DFT results

| Crystal | Symmetry | Case | Method | Remark | Result | experiment |
|---|---|---|---|---|---|---|
| CuAl6 | C2/m | (100) surface, 16.8 Å film | DFT (PBEsol) | - | density of states N(E) averaged over approximately E<sub>F</sub> ± 0.2 eV 0.412 states/eV per atom | - |
| Cu<sub>2</sub>Sb<sub>2</sub>Sr | P4/nmm, No. 129 | - | vdW-DF | - | density of states N(E) averaged over approximately E<sub>F</sub> ± 0.2 eV 0.320 states/eV per atom | - |
| Cs4BiNbBr3Cl9 | Cm | - | DFT (PBE) | - | average Br nearest-neighbor distance 2.667 Å; average Cl nearest-neighbor distance 2.576 Å | - |
| NiPtMn2 | I4/mmm | - | DFT (PBE) | not the ground state | density of states N(E) averaged over approximately E<sub>F</sub> ± 0.4 eV 0.595 states/eV per atom; spin polarisation in the vicinity of the Fermi level -19.18 %; arithmetic mean of the Voigt and Reuss shear moduli 53.92 GPa; Hill Young's modulus E<sub>H</sub> 144.6 GPa; maximum zone-centre vibrational frequency of the computational cell 240.0 cm^-1; highest spin magnetic moment among all atomic sites 3.708 Bohr magnetons | - |
| ThTe3 | P21/m | - | r2SCAN+D3(BJ) | - | lattice parameter a 6.238 Å; b lattice parameter 4.415 Å; cell parameter along the c axis 10.50 Å; crystallographic density D<sub>x</sub> 7.125 g cm⁻³; average nearest-neighbour interatomic distance 2.973 Å; lattice parameter β (conventional cell) 97.75 ° | a = 6.173, b = 4.362, c = 10.416 Å (single crystal, 100 K, single-crystal X-ray diffraction, on the paper's own axes), density = 7.4 g/cm³ (ZrSe3 type, monoclinic, measured density, direct density measurement) |
| As<sub>2</sub>OSi<sub>2</sub>(010) | Cmc2<sub>1</sub>, No. 36 | film thickness 6.3 Å | MACE-MPA-0 (machine-learned potential) | - | surface energy γ 0.23 J/m2 | - |
| CSi(11-20) | R-3m, No. 166 | film thickness 4.6 Å | DFT (PBE) | - | work function 4.37 eV | CSi (phase not stated): work function = 3.5 eV (apparent (Richardson) work function, thermionic emission) |
| CuO(101) | P4<sub>2</sub>/mmc, No. 131 | film thickness 7.6 Å | DFT (PBEsol) | - | average nearest-neighbour interatomic distance 1.856 Å; distance between the top and bottom atomic planes of the slab 6.056 Å; closest atom–atom distance 1.819 Å | - |